DFT results

## Pb₅Se₄Te (space group R3̄m, No. 166), (0001) in-plane biaxial strain of -1%
SevenNet-0 (machine-learned potential) results
remark: without LO-TO splitting
ω_max(Γ): 138 cm^-1

## SrAu₂Te₂ (space group I4/mmm, No. 139)
DFT (PBEsol) results
remark: without LO-TO splitting
ω_max(Γ): 129 cm^-1

## Mg2Cu6B (space group Fm-3m)
HSE06 hybrid DFT results
remark: without LO-TO splitting
ω_max(Γ): 553 cm^-1

## Ra2LaFeO6 (space group Fm-3m)
DFT (PBEsol) results
remark: not the ground state; without LO-TO splitting
ω_max(Γ): 690 cm^-1

## ZnCo₃Al₂ (space group P4/mmm, No. 123)
DFT (PBEsol) results
remark: without LO-TO splitting
ω_max(Γ): 399 cm^-1

## BeCd3S4 (space group P-43m)
BLYP+D3(BJ) results
remark: without LO-TO splitting
ω_max(Γ): 483 cm^-1

## PtNiGeSi (space group Pmm2)
DFT (PBEsol) results
remark: without LO-TO splitting
ω_max(Γ): 389 cm^-1

## Al₆Si₅ (space group R3̄c, No. 167)
DFT (PBEsol) results
remark: without LO-TO splitting
ω_max(Γ): 433 cm^-1

## FeRhCoSi (space group F4̄3m, No. 216), [001] axis strained uniaxially by -1%
HSE06 hybrid DFT results
remark: without LO-TO splitting
ω_max(Γ): 292 cm^-1

## Zn₆In₂N (space group Fm3̄m, No. 225)
DFT (PBEsol) results
remark: without LO-TO splitting
ω_max(Γ): 233 cm^-1

## SC16 gallium arsenide, [001] axis strained uniaxially by +1%
SevenNet-l3i5 (machine-learned potential) results
remark: without LO-TO splitting
ω_max(Γ): 212 cm^-1
lab value: unstrained GaAs (F-43m): highest zone-centre phonon = 269.1 cm⁻¹ (polycrystal, 295 K, micro-Raman)

## Mo8FeW (space group P-1)
DFT (PBEsol) results
remark: not the ground state; without LO-TO splitting
ω_max(Γ): 267 cm^-1

## Sr₄La₂AlInO₂ (space group I4/mmm, No. 139), lattice fixed to that of Ca₄La₂AlInO₂
HISS results
remark: without LO-TO splitting
ω_max(Γ): 440 cm^-1

## Ta₈AlGaGe₂ (space group P422, No. 89), (001) in-plane biaxial strain of -2.4%
DFT (PBEsol) results
remark: without LO-TO splitting
ω_max(Γ): 417 cm^-1

## NiCuAg₃ (space group Cm, No. 8), under 16 GPa pressure
r2SCAN meta-GGA results
remark: without LO-TO splitting
ω_max(Γ): 241 cm^-1

## MgZnSe₂ (space group Pmn2₁, No. 31)
r2SCAN meta-GGA results
remark: without LO-TO splitting
ω_max(Γ): 274 cm^-1